Computed values

Q: What does SCAN give for cubic rubidium lead bromide (pressure: 2 GPa)?
A: The hole effective mass (harmonic mean over directions) is 0.122 mₑ.

Q: What does MACE-MPA-0 (machine-learned potential) give for Pb2ZrSnO6 (R3m) (-1.6% biaxial strain in the (0001) plane)?
A: The strain energy Es is 6.050 meV/atom and the half-trace of the in-plane stress tensor (compression negative) is -4.154 GPa.

Q: What does DFT-PBEsol give for NbCo6Ge3Si3 (P6mm) (+1.5% shear strain between [0001] and [1-100])?
A: The mean nearest-neighbour (NN) spacing is 2.351 angstrom, the shortest Nb nearest-neighbour distance is 2.522 angstrom and the maximum first-shell bond length around niobium is 3.146 angstrom.

Task: estimate the DFT-PBEsol result for NiPdRh4S8 (F-43m) (+2.4% biaxial strain in the (001) plane).
Answer: calculated band gap Eg 0.0 eV

Q: What does DFT-PBE give for InScO3 (R3c, #161)?
A: The CBM effective mass is 0.40 mₑ.

Q: What does DFT-PBEsol give for tetragonal SrTiO3 (I4/mcm) (+1.5% biaxial strain in the (001) plane)?
A: The unit cell dimension a is 5.578 angstrom, the lattice parameter c is 7.740 angstrom, the calculated density is 5.060 g cm⁻³, the mean nearest-neighbour (NN) spacing is 2.102 angstrom, the shortest O nearest-neighbour distance is 1.935 angstrom and the maximum first-shell bond length around oxygen is 1.975 angstrom.
In experiments on unstrained SrTiO3 (I4/mcm), a = 5.511, c = 7.796 Å (diffraction). In experiments on unstrained SrTiO3 (Pm-3m), the density is 5.1 g/cm³ (synthetic, specific gravity).

Q: What does DFT-r2SCAN give for Bi2Se (P-3m1, #164) (under biaxial strain of +1% in the (10-10) plane) (remark: doubtful)?
A: The N(E) within ~0.4 eV of EF is 0.445 states/eV per atom and the strain energy Es is 1.050 meV/atom.

Q: What does DFT-PBEsol give for AlCuCs2I6 (Fm-3m, #225) (remark: doubtful)?
A: The N(E) within ~0.2 eV of EF is 0.135 states/eV per atom.